We ran B3LYP on monoclinic ordered HgTe0.5S0.5 (Cm) and found that its computed direct band gap is 0.576 eV.
We ran optB88-vdW on orthorhombic Cs2PtBr3F3 (Fmm2) and found that its computed direct band gap is 1.296 eV.
We ran DFT (PBEsol) on a sheet of Sn3ICl5 and found that its computed direct band gap is 2.214 eV.
We ran DFT (PBEsol) on rhombohedral Li2GeTeO6 (R3) (+2% biaxial strain parallel to (0001), zero out-of-plane strain) and found that its computed direct band gap is 1.494 eV. Experimentally, unstrained Li2GeTeO6 (R3) has a band gap of 4.65 eV (powder, diffuse reflectance).